First-principles data

Compound, Space group, Functional, Result, expt.
La-Rh-In compound La5Rh3In2, I213, r2SCAN, L* (CIELAB colour) 75; CIELAB a* -2; CIELAB b* -3; CIELAB chroma C* 3, -
CsOsRhP2 (cesium osmium rhodium phosphide), I-4m2, r2SCAN, occupation n_5p per Cs atom 6.0; occupied Cs 5p band centre relative to E_F -9.42 eV; occupation n_5d per Os atom 7.2; occupied Os 5d band centre relative to E_F -2.97 eV; occupation n_4d per Rh atom 8.3; occupied Rh 4d band centre relative to E_F -3.24 eV, -
Y-Cu-Zn compound YCu2Zn5, Immm, r2SCAN, partial DOS of Y 4d states at E_F per eV and Y atom 0.95; partial DOS of Cu 3d states at E_F per eV and Cu atom 0.085; partial DOS of Zn 3d states at E_F per eV and Zn atom 0.008, -
Sr-Pt-Cu-Zn compound Sr2Pt3CuZn4, P-4m2, r2SCAN, spectral width of the indefinite-permittivity range 0.00 eV; mean imaginary part of the interband dielectric function from 800 to 2500 nm 38, -
VRhSi (vanadium rhodium silicide), Pnma, r2SCAN, silicon electric field gradient (V_zz) 2.15 ×10²¹ V/m²; asymmetry parameter of the electric field gradient at Si 0.06, -
Ca-Sc compound CaSc2, P4/nmm, r2SCAN, interband ε_2 at 3 eV 5.3; interband ε_2 at 5 eV 3.2, -
Na3PaCl7 (sodium protactinium chloride), Cm, r2SCAN+rVV10 shifted to the HSE06 gap, "n(589 nm) at 26° from the a axis 1.68; refractive index (589 nm, 50° from c) 1.70; RI at 589 nm (along b) 1.70", -
CsNb6S8 (cesium niobium sulfide), P-3, r2SCAN, ΔE_f -1.35 eV atom⁻¹, -
K6CdF12 (potassium cadmium fluoride), R-3, r2SCAN, d_NN(F–F) 1.98 Å; minimum Cd–F interatomic distance 2.15 Å; minimum K–F interatomic distance 2.60 Å, -
La-Pd-Cu-In compound LaPd4CuIn2, R-3m, r2SCAN, N(E_F) 0.46 per eV per atom, -
Sr-La-In compound SrLaIn6, P4/mmm, r2SCAN, average volume per atom 27.5 Å^3/atom, -
La-Ga-Al compound La3Ga4Al7, C2/m, r2SCAN, unscreened intraband plasma energy 3.63 eV; lowest unscreened intraband plasma energy over electric-field directions 3.31 eV; energy of the lowest plasmon mode 13.71 eV; localized surface plasmon resonance quality factor −ε_1/ε_2 at 633 nm 0.26; fraction of incident sunlight absorbed by an opaque specimen 33 %; T_vis of a 10 nm film 16 %, -
MgCrF5, Immm, r2SCAN+U, average volume per atom 12.5 Å^3/atom, -
Ba2CeNbO6, I4/m, HSE06, calculated lowest direct bandgap 2.00 eV, -
KVBr4, P-1, r2SCAN+U+rVV10 shifted to the HSE06 gap, "calculated absorption onset relative to the band gap 0.06 eV; E_onset (direct absorption, α = 10/μm) 3.34 eV; optical absorption coefficient for vertical transitions at a wavelength of 589 nm 0.00 per μm; theoretical maximum power conversion efficiency of a 0.5 μm thick solar cell from direct absorption 12.3 %", -
Nd3TaO7 (neodymium tantalum oxide), Cmcm, r2SCAN, C11 238 GPa; C12 102 GPa; C13 102 GPa; C22 275 GPa; C23 120 GPa; C33 310 GPa, -
Fe3(H2)4(PO4)2, P-1, r2SCAN+rVV10, average volume per atom 8.9 Å^3/atom, -
Fe-Zn compound Fe5Zn4, I4/mmm, r2SCAN, fractional change in magnetic moment per fractional change in volume 0.70; bulk modulus 132 GPa, -
α-Ti, P63/mmc, r2SCAN, titanium electric field gradient (V_zz) 2.03 ×10²¹ V/m²; asymmetry parameter of the electric field gradient at Ti 0.00; absolute value of eQV_zz/h at the titanium nucleus 12.2 MHz; highest nuclear quadrupole resonance frequency of titanium 2.60 MHz, "quadrupole coupling 9.25 MHz (for Ti, for ⁴⁹Ti, at room temperature, by nuclear magnetic resonance, on a powder)"
Nb2V3Mo6, C2/m, r2SCAN, absorption cross section per unit volume of a small sphere in water from 400 to 700 nm 10 μm²/μm³; absorption cross section per unit volume of a small sphere in water from 700 to 1350 nm 3.6 μm²/μm³, -
Ti-Zn-Ga compound Ti5Zn4Ga, P4/mmm, r2SCAN, fractional change in magnetic moment per fractional change in volume 0.74; bulk modulus 117 GPa, -
SrLa2Si2 (strontium lanthanum silicide), P4/mbm, r2SCAN, ΔE_f -0.66 eV atom⁻¹, -
Bi2NpO6 (bismuth neptunium oxide), Pnnm, r2SCAN shifted to the HSE06 gap, "E_onset (direct absorption, α = 1/μm) 3.53 eV; calculated absorption onset relative to the band gap 0.61 eV; E_onset (direct absorption, α = 10/μm) 3.69 eV; optical absorption coefficient for vertical transitions at a wavelength of 589 nm 0.00 per μm; theoretical maximum power conversion efficiency of a 0.5 μm thick solar cell from direct absorption 1.7 %", -
MoB2O6, Ibam, r2SCAN, electron band mass 6.40 m0, -
Y-Co-Zn compound Y6CoZn5, Immm, r2SCAN, (ρλ)_max (worst transport axis) 20.9 ×10⁻¹⁶ Ω m²; degree of spin polarization of the current 36 %, -
Ba2UO5 (barium uranium oxide), C2/c, r2SCAN, effective electron mass in the c direction 14 m0, -
rock-salt PrN, Fm-3m, r2SCAN, minimum Pr–N interatomic distance 2.61 Å, -
RhCoTi2Li2Si2, P-4m2, r2SCAN, ΔE_f -0.70 eV atom⁻¹, -
Nb-Rh compound NbRh, P2/m, r2SCAN, average volume per atom 15.7 Å^3/atom, NbRh (P4/mmm): volume 15.38 Å³/atom (diffraction)
InK2Cl4F, P4/mmm, r2SCAN+rVV10, E_above_hull 0.0 meV per atom; E_coh 3.49 eV atom⁻¹; ρ_calc 2.73 g/cc, -
Cu3AuS2 (copper gold sulfide), P1, HSE06, calculated lowest direct bandgap 1.75 eV; calculated band gap including spin-orbit coupling 1.12 eV; calculated direct band gap with SOC 1.67 eV, -
RbCrUO6(OH)·H2O, P21/c, HSE06, calculated VBM–CBM gap 3.85 eV, -